Q: What does r²SCAN give for AgBa₃NaTe₃ in Pm3̄m?
A: The net moment is 0.00 μB/atom.

Q: What does HSE06 give for Ga₂Te₅ in I4/m?
A: The calculated least direct gap is 1.61 eV.
Experiment gives Ga2Te5 (I4/m) a smallest direct gap of 1.36 eV (film, optical absorption corrected for scattering).

Q: What does r²SCAN+rVV10 give for Mg2Al2SbSe5 in P-3m1?
A: The density is 4.19 g/cm³, the energy above competing phases is 31 meV/atom and the cohesive energy is 3.81 eV/atom.

Q: What does r²SCAN+U give for As₃Mn₂Na₂O₁₁ in P1?
A: The density is 3.61 g/cm³ and the energy above competing phases is 29 meV/atom.

Task: estimate the PBE result for CuF₃ in R3̄c.
Answer: energy of formation -1.35 eV/atom

Q: What does PBE give for AsCoRh in Pnma?
A: The largest atomic moment is 0.40 μB, the magnetisation is 0.13 T, the size of the spin polarisation at Fermi level is 41 % and the lead of parallel spins over the best other order is 4 meV per magnetic atom.

Q: What does r²SCAN give for Cu2CoO4 in Fd-3m?
A: The energy of formation is -0.85 eV/atom.

Q: What does r²SCAN give for C₂FeLiO₆ in R3̄?
A: The largest atomic moment is 3.97 μB, the magnetisation is 0.00 T and the lead of parallel spins over the best other order is -15 meV per magnetic atom.

Q: What does r²SCAN give for K2Ag2F9 in Cm (remark: the magnetic order is undecided)?
A: The net moment is 0.08 μB/atom.

Task: estimate the PBE result for Bi₃F₁₃Sr₂ in Cm.
Answer: volume 16.2 Å³/atom

Q: What does r²SCAN+U give for Cs2KTiF6 in Immm?
A: The volume is 18.9 Å³/atom.
As measured, Cs2KTiF6 (Fm-3m) has a volume of 18.93 Å³/atom (diffraction).

Task: estimate the r²SCAN result for EuSeO3 in P-1.
Answer: net moment 1.40 μB/atom